Hf3Au5 (P4/mmm) by LDA -> density of states within about 0.2 eV of the Fermi level 0.551 states/eV per atom
Ba2Mg4InGa3 (P-4m2) by r2SCAN -> density of states within about 0.4 eV of the Fermi level 0.591 states/eV per atom
CaSn2S3 (I4/mmm) by optB88-vdW (remark: without LO-TO splitting) -> highest zone-center phonon 219 cm⁻¹
Ca2Zn2Bi3 (P-1), neutral Bi(i) defect, supercell of 28 atoms by HSEsol -> density of states within about 0.4 eV of the Fermi level 0.185 states/eV per atom
BeHg3Se2Te2 (Pmm2), Br(Se) defect (next to 4 Hg), 1 out of 8 by PET-OMat-S (machine-learned potential) -> substitution energy -0.27 eV
Y4InSnC2 (P-6m2), (11-20) face, slab thickness = 7.1 Å by r2SCAN -> work function 2.28 eV
Mn3Fe3Ni (R3m) by BEEF-vdW -> density of states within about 0.4 eV of the Fermi level 1.277 states/eV per atom, spin polarisation near the Fermi level 16.13 %, largest spin moment on one atom 3.032 μB
CuBC4N4 (P-43m), Ta substituting for Cu, 1 in 4 by HSE06 -> computed widest gap near the Fermi level 2.237 eV, computed gap between filled and empty levels 1.393 eV
TiAuCu2 (Fm-3m) by vdW-DF-cx -> volume 13.9 Å³ per atom
Sc2Te3 (P-1), neutral V(Te) defect (site 3 of 6), Sc-rich case, periodic cell with 40 atoms by rVV10 (remark: doubtful: it includes the strain energy of another functional's geometry) -> formation energy 1.03 eV
rhombohedral Ba2BiTaO6, Cd(Bi) defect, 1 out of 7 by HSE06 -> computed widest gap near the Fermi level 3.768 eV, computed gap between filled and empty levels 0.000 eV; vs lab value: Ba2BiTaO6 (R-3): band gap = 3.2 eV (film, 40 nm, optical absorption)
delafossite AgInO2 (R-3m), Ca substituting for In, 1 in 7 by r2SCAN+D3(BJ)-ATM -> net spin moment of the cell 1 μB, largest spin moment on one atom 0.077 μB